Computed values

AcMo(BO3)2 in R-3 | r2SCAN+U | volume: 12 Å³/atom
Tm3Cu4Sn4 in Immm | r2SCAN | volume: 20 Å³/atom; vs experiment: Tm3Cu4Sn4 (C2/m): volume 19.97 Å³/atom (diffraction)
Cu1 Ni9 Pt2 in P4/mmm | r2SCAN | volume: 12 Å³/atom
Ni5Rh4Zn in C2/m | r2SCAN | volume: 12 Å³/atom
Ge6 Ir1 Pt1 S2 in P1̄ | r2SCAN | volume: 19 Å³/atom
Pd2 Sn1 Y1 in P2₁/m | r2SCAN | volume: 20 Å³/atom; vs experiment: Pd2 Sn1 Y1 (Fm-3m): volume 18.81 Å³/atom (diffraction)
Hf2Ru3Sn in P4/mmm | r2SCAN | volume: 17 Å³/atom
Ba1 Pt2 Zn1 in R3̄m | r2SCAN | volume: 24 Å³/atom
BaCaMg2Pd in P4/mmm | r2SCAN | volume: 31 Å³/atom
Rb2AcF6 in Immm | r2SCAN | volume: 21 Å³/atom
Al1 Cu1 O8 W2 in P2/c | r2SCAN | volume: 10 Å³/atom
Al1 B2 Ru5 W2 in P4/mbm | r2SCAN | volume: 12 Å³/atom
Ca1 Rh4 Sc1 in F4̄3m | r2SCAN | volume: 17 Å³/atom
La2 Pt1 Sn1 in Amm2 | r2SCAN | volume: 29 Å³/atom
Tl-2212 (Tl₂Ba₂CaCu₂O₈) | r2SCAN | volume: 15 Å³/atom; vs experiment: volume 14.52 Å³/atom (diffraction)
Ba2 Cu1 F14 Mn2 Zn1 in C2/c | r2SCAN+U | volume: 13 Å³/atom
Al2 Ce1 Gd1 O6 in Imm2 | r2SCAN+U | volume: 11 Å³/atom
LiBa2IO6 in Fm-3m | r2SCAN | volume: 14 Å³/atom
C₄H₇LiO₆ in P2₁/c | r2SCAN+rVV10 | volume: 9 Å³/atom; vs experiment: volume 9.05 Å³/atom (100 K, diffraction)
Cu2ZnGa in Fm-3m | r2SCAN | volume: 13 Å³/atom
LiCa2Mn2Si5O14(OH) in P-1 | r2SCAN+U | volume: 11 Å³/atom; vs experiment: volume 11.24 Å³/atom (293 K, diffraction)
Hf1 In5 Rh1 in P4/mmm | r2SCAN | volume: 22 Å³/atom
Li2 O25 U4 W4 in C2/c | r2SCAN | volume: 14 Å³/atom; vs experiment: volume 13.92 Å³/atom (diffraction)
Ru3 W1 in Imm2 | r2SCAN | volume: 14 Å³/atom
Cu1 I4 K1 Sr1 in P2₁/m | r2SCAN+rVV10 | volume: 37 Å³/atom
Cr1 K1 O3 Rb1 in P1̄ | r2SCAN+U | volume: 16 Å³/atom
Ca1 Cl6 Li1 Pu1 in P3̄1c | r2SCAN+rVV10 | volume: 26 Å³/atom
C₁₆H₈F₆O₆S₂ in P1̄ | r2SCAN+rVV10 | volume: 11 Å³/atom; vs experiment: volume 11.34 Å³/atom (100 K, diffraction)
C12H8FN3 in P-1 | r2SCAN+rVV10 | volume: 9 Å³/atom; vs experiment: volume 9.83 Å³/atom (120 K, diffraction)
Ge4 Nb3 Ti3 in Amm2 | r2SCAN | volume: 16 Å³/atom
TlAgMnCl6 in P312 | r2SCAN+U+rVV10 | volume: 24 Å³/atom
Co1 I1 Se1 in Pmmn | r2SCAN+rVV10 | volume: 24 Å³/atom